DFT results

According to G₀W₀@r2SCAN, PbBiReO7 (P-3) has a calculated G₀W₀ gap of 3.59 eV.

According to G₀W₀@r2SCAN, BiO4N (Pcca, No. 54) has a calculated G₀W₀ gap of 4.90 eV.

At the G₀W₀@r2SCAN level, TlBF4 (Pnma, No. 62) shows a calculated G₀W₀ gap of 9.35 eV.

At the G₀W₀@r2SCAN level, LiBiF6 (R-3) shows a calculated G₀W₀ gap of 7.04 eV.

At the G₀W₀@r2SCAN level, defect chalcopyrite CdGa2Se4 (I-4) (atoms: as cut) shows a calculated G₀W₀ gap of 2.56 eV. As measured, it has a band gap of 2.43 eV (defect chalcopyrite, 298 K).

At the G₀W₀@r2SCAN level, Bi2YO4Cl (P4/mmm, No. 123) shows a calculated G₀W₀ gap of 2.84 eV. As measured, Bi2YO4Cl (P4/mmm) has a band gap of 2.5 eV (powder, diffuse reflectance).

According to G₀W₀@r2SCAN, PbZrMo2S6 (P63/mcm) has a calculated G₀W₀ gap of 0.94 eV.

At the G₀W₀@r2SCAN level, NbOCl2F (Cmc2_1, No. 36) shows a calculated G₀W₀ gap of 3.75 eV.

At the G₀W₀@r2SCAN level, Pb3Mg4TiO12 (lead magnesium titanium oxide) (R3, No. 146) shows a calculated G₀W₀ gap of 2.95 eV.

According to G₀W₀@r2SCAN, defect chalcopyrite Al2ZnSe4 has a calculated G₀W₀ gap of 3.97 eV. When it is measured, the band gap is 3.5 eV (single crystal, 298 K).

According to G₀W₀@r2SCAN, ordered GaSe0.5S0.5 (P-3m1, No. 164) has a calculated G₀W₀ gap of 2.60 eV.

According to G₀W₀@r2SCAN, Li2BaTiS4 (lithium barium titanium sulfide) (I-42m, No. 121) has a calculated G₀W₀ gap of 3.79 eV.